Computed values

DFT (PBEsol) gives SnIrHf (space group F4̄3m) a formation energy of -0.69 eV/atom.

vdW-DF gives Pb₇Pd₅ (space group I4mm) a near-Fermi-level density of states (DOS, window half-width ≈ 0.4 eV) of 0.457 states/eV per atom.

DFT (PBEsol) gives ZrCs₂Cl₆ (space group P3̄m1) (+0.5% uniaxial strain along [1-100]) an E(ε) − E(0) of 0.056 meV/atom and a uniaxial tensile stress (negative in compression) of 0.118 GPa.

DFT-LDA predicts that GaSnCsF₆ (space group P1) has an average volume per atom of 16.8 A^3/atom.

r2SCAN meta-GGA gives CsNaLiAs (space group R3m) a me* of 0.16 m0.

HSE06 hybrid DFT gives Ga₂V₂Y (space group I4/mmm) (at 5 GPa) a calculated band-gap energy of 0.00 eV.

r2SCAN meta-GGA predicts that HgLaNaBr₆ (space group P312) (at 1 GPa) has a minimum optical phonon frequency ω_min at the Γ point (imaginary modes negative) of 18.41 cm-1.

DFT (PBEsol) gives Ru₃MoTaTi (space group P3m1) a minimum optical phonon frequency ω_min at the Γ point (imaginary modes negative) of 92.78 cm-1.

SevenNet-l3i5 (machine-learned potential) predicts that Ba₂O₈IBr₃ (space group C2) has a formation energy of -0.87 eV/atom.

GLLB-SC gives Cd6Te5Se (space group P31m) a mh* (harmonic average over directions) of 0.237 m0.

PET-MAD-S 1.6 (machine-learned potential) predicts that AlAu₂Sr (space group R3̄m) has a B0 of 65 GPa.

Experiment gives unstrained SiO2 (P42/mnm) a highest zone-centre phonon of 966.2 cm⁻¹ (Raman). non-SCC DFTB (tight binding) predicts that β-cristobalite SiO₂ (space group I4̄2d) (+4.5% shear strain between [110] and [001]) (remark: without LO-TO splitting) has an ω_max(Γ) of 1175 cm-1.

WC gives Nb2CrMn (space group Fm-3m) a near-Fermi-level density of states (DOS, window half-width ≈ 0.2 eV) of 0.812 states/eV per atom and a Fermi-surface average of vF of 3.928 10⁵ m/s.

optPBE-vdW gives Bi₂Au₃Rb₂Cs (space group R3̄m) an average volume per atom of 36.4 A^3/atom.

vdW-DF2 predicts that NiCuSb (space group P4/nmm) has a formation energy of 0.01 eV/atom.

HSE06 hybrid DFT gives CuLi₂RbS₂ (space group I4/mmm) a formation energy of -1.11 eV/atom.

HSE06 hybrid DFT predicts that double perovskite TaScBa₂O₆ has an average volume per atom of 13.9 A^3/atom.

DFT (PBEsol) predicts that Ca2Mg4Te3S3 (space group C2/m) has an average electronic part of the relative permittivity of 6.741 and a directionally averaged long-wavelength refractive index of 2.596.

DFT (PBEsol) predicts that WTa (space group Pmm2) (remark: doubtful: the average over energy may be far from the value at the Fermi level itself, and can even change the other way) has a near-Fermi-level density of states (DOS, window half-width ≈ 0.2 eV) of 0.899 states/eV per atom.

r2SCAN meta-GGA gives Mg₂BaP₂O₈ (space group P3̄) a calculated density of 3.134 g/cm³, an average nearest-neighbor distance ⟨dNN⟩ of 1.683 Å, a unit-cell edge length a of 5.339 Å, a unit cell dimension c of 8.069 Å and a mean distance between the barium site and the 6 closest atoms of 2.780 Å.

DD-RSH-CAM predicts that Mg₂Rb₂H₄ClF (space group I4/mmm) has a calculated band-gap energy of 4.58 eV.

r2SCAN meta-GGA predicts that PdCo₄Fe (space group P2/m) has a near-Fermi-level density of states (DOS, window half-width ≈ 0.2 eV) of 0.670 states/eV per atom, a DOS spin polarization near EF of -61.05 % and a maximum local spin moment of 3.103 μ_B.

HSE06 hybrid DFT gives KRbMg3GeP4 (space group P2) (+2.4% uniaxial strain along [001]) a calculated minimum direct band gap of 2.011 eV, an E(ε) − E(0) of 1.019 meV/atom and a uniaxial tensile stress (negative in compression) of 0.502 GPa.

HISS+SOC predicts that BTaO4 (space group F-43m) has a calculated minimum direct band gap of 7.158 eV.